Simulation summary

PdNiGe in P4/nmm, (100) surface, 5.5 Å film
functional: PBE
surface energy: 1.46 J m⁻²

bcc elemental iron(1 1 0) slab in Im-3m, cubic, film 4.0 angstroms in thickness
functional: PW91
electron work function: 4.82 eV
experimental value: work function = 5 eV (single crystal, (110) face)

Hf3Ge2(1 0 0) slab in P4/mbm, tetragonal, film 14.2 angstroms in thickness
functional: rVV10
electron work function: 4.14 eV

β-cobalt metal
functional: MEAM (force field)
longitudinal acoustic velocity (polycrystalline average): 5.946 km s⁻¹
polycrystalline shear wave velocity: 3.162 km s⁻¹
Debye temperature ΘD from the average sound velocity: 472.1 K
experimental value: Debye temperature = 410 K (cubic); Co (P63/mmc): longitudinal speed of sound = 5.73 km/s (polycrystal); Co (hcp, P63/mmc): transverse speed of sound = 3037 m/s (polycrystal)

rutile tin(IV) oxide in P42/mnm, tetragonal, neutral H_i defect, 24-site supercell, μ_Sn at the Sn-rich limit
functional: r2SCAN
remark: doubtful: it includes the strain energy of another functional's geometry
energy of formation: 1.15 eV

SnGeSTe(11-20) slab in R3m, rhombohedral, film 4.2 angstroms in thickness
functional: PBEsol
ionization potential (IP): 4.85 eV

Cd2SSe in P3m1, trigonal, neutral V_S defect, 36 atoms per supercell, pure elements as reference
functional: PBEsol
energy of formation: 2.64 eV

GeSi3O8 in C2, monoclinic, neutral Ge_Si defect (site 1 of 2), 24-atom simulation cell
functional: PBEsol
computed largest spacing between adjacent energy levels near the Fermi level: 4.573 eV
computed gap between the highest occupied and lowest unoccupied levels: 4.573 eV

α-PbO2-type germanium oxide(0 1 0) slab, film 5.4 angstroms in thickness
functional: PBEsol
ionization potential (IP): 7.75 eV

zinc-blende CdTe in F-43m
functional: PBE
a-axis lattice constant: 6.595 Å
density: 5.558 g/cc
average distance from each atom to its closest neighbor: 2.856 Å
average distance between Te and its 4 nearest neighbours: 2.856 Å
experimental value: a = 6.486 Å (zinc-blende), density = 5.85 g/cm³ (300 K)

BaPbS2(11-20) slab in R-3m, rhombohedral, film 6.5 angstroms in thickness
functional: PBEsol
average distance from each atom to its closest neighbor: 2.950 Å
slab thickness between the outermost nuclei: 4.436 Å
closest atom–atom distance: 2.842 Å

PtNiCu2 in C2/m, (010) surface, 3.9 Å film
functional: optB88-vdW
net magnetic moment μ: 0.22 μ_B/atom

HfTi3N4 in R-3m, rhombohedral, neutral V_N defect (next to 6 Ti), 32-atom simulation cell
functional: r2SCAN
average outward displacement of the defect's nearest neighbors: 0.072 Å
maximum atomic displacement in the host lattice: 0.073 Å

H4NiPdS2O10 in P-1, triclinic
functional: PBE
density: 3.265 g/cc
average distance from each atom to its closest neighbor: 1.382 Å
a-axis lattice constant: 5.030 Å
b lattice parameter: 5.310 Å
c: 7.844 Å
average distance between Ni and its 6 nearest neighbours: 2.081 Å

HfGeSi4N8 in R3m, rhombohedral
functional: GFN1-xTB (tight binding)
atomic volume: 9.7 Å^3/atom

SnGe4Se2Te3 in Cm
functional: WC
computed gap between the highest occupied and lowest unoccupied levels: 0.191 eV